Simulation summary

formula, symmetry, case, method, remark, result, experimental value
monoclinic CSi11, "C2, monoclinic", -, DFT (LDA), doubtful: it relaxed to a cell whose proportions differ from the given one's by over 8%, CBM effective mass 0.34 m0, -
monoclinic BiSb3S2Te4, "Cm, monoclinic", "(010)-oriented surface, 6.3 Å thick layer", HSE03, "doubtful: the cells may differ in a second way, such as a distortion that only some of them made, so their differences needn't come from the stated change", calculated minimum vertical band gap 0.253 eV, -
hexagonal BN, "P-6m2, hexagonal", "two-dimensional structure, 4-layer", HSE06@PBE, -, calculated minimum vertical band gap 5.811 eV, "BN (hexagonal (layered), P63/mmc): smallest direct gap = 6.42 eV (film, 300 K, photocurrent excitation spectroscopy)"
hexagonal ordered Sn0.5Ge0.5, "P63mc, hexagonal", "antimony incorporated on the germanium sublattice (Sb_Ge), substituted fraction x = 1/18", DFT-r2SCAN, doubtful, DOS within ~0.4 eV of EF 0.130 states/eV per atom, -
InN, -, "slab model of the (110) surface, ≈8 Å thick, In → Ga substitution at the outermost In sites", DFT-PBEsol, -, work function Φ 5.30 eV, -
Cr4FeRu3N2, I4/mmm, -, r2SCAN+rVV10, -, DOS within ~0.4 eV of EF 1.081 states/eV per atom, -
rhombohedral ZnSnS2, "R3m, rhombohedral", "two-dimensional structure, 2-layer", PBE0@PBE, -, calculated minimum vertical band gap 2.889 eV, -
α-LiAlO2, "R-3m, rhombohedral", "(11-20)-oriented surface, 14.0 Å thick layer", PBE+D3(BJ), -, EA 2.12 eV, -
Au, -, "slab model of the (311) surface, ≈9 Å thick, Au → Ag substitution at the outermost Au sites", DFT (LDA), -, DOS within ~0.2 eV of EF 0.320 states/eV per atom, -
In5NP2As2, R3m, "(11-20) surface, 8.3 Å film", DFT-PBE, -, EA 4.42 eV, -
trigonal BAl3P2As2, "P3m1, trigonal", "neutral aluminum-on-arsenic antisite (Al_As) (next to 1 Al and 3 B), 32-atom host supercell", DFT-r2SCAN, -, average outward displacement of the defect's nearest neighbors 0.073 Å; maximum change in position of a host atom 0.077 Å, -
Hg2ZnTe3, Imm2, -, DFT-PBE, -, E_f -0.24 eV/atom, -
orthorhombic MgSn2O5, "Cmcm, orthorhombic", -, HSE06@PBE, -, calculated minimum vertical band gap 3.699 eV, -
trigonal In3P2As, "P-3m1, trigonal", "neutral interstitial phosphorus (P_i), 24-atom supercell, elemental reference states", DFT-PBEsol, doubtful, E_form 1.08 eV, -
NiIn2, I4/mcm, "(101) surface, 8.4 Å film", DFT-PBE, -, surface energy γ 0.66 J/m², -
rhombohedral ordered In0.5Ga0.5Te, "R-3m, rhombohedral", -, PW91, -, cell volume per atom 29.0 A^3/atom, -
rhombohedral Hg2AsI, "R3m, rhombohedral", "two-dimensional structure, 1L", r2SCAN+D4, -, energy of cleavage 0.24 J/m², -
CoGe2, P-3m1, -, DFT-PBE, doubtful, magnetization M 0.10 μB/atom, -
monoclinic YNbO4, "P2/c, monoclinic", -, DFT-r2SCAN, doubtful: it includes the strain energy of another functional's geometry, E_f -3.40 eV/atom, -
ScInAl2S6, R3, "Ge substituting for Al (site 1 of 2), 1 in 8", DFT-PBEsol, doubtful, energy of substitution 2.45 eV, -
orthorhombic NbMo, "Cmmm, orthorhombic", -, PET-MAD-S 1.6 (machine-learned potential), -, cell volume per atom 16.8 A^3/atom, -
trigonal ordered In0.5Ga0.5S0.25Se0.75, "P3m1, trigonal", "phosphorus incorporated on the sulfur sublattice (P_S), substituted fraction x = 1/4", PBE+D3(BJ), -, lattice parameter a 3.867 Å; unit-cell parameter c 15.85 Å; ⟨d⟩ from the doped site to its 3 NNs 2.383 Å; lattice volume change on a per-atom basis -1.250 %, -
rhombohedral ordered Cd0.5Hg0.5S0.5Se0.5, "R3m, rhombohedral", "(11-20)-oriented surface, 8.6 Å thick layer", PBEsol+D3, doubtful: it includes the strain energy of another functional's geometry, surface energy γ 0.42 J/m², -
monoclinic NiPd3SiGe3, "Pm, monoclinic", -, DFT-PBEsol, "doubtful: the k-mesh, or the interpolation on it, may be too coarse", lattice parameter a 5.648 Å; b-axis lattice constant 3.460 Å, -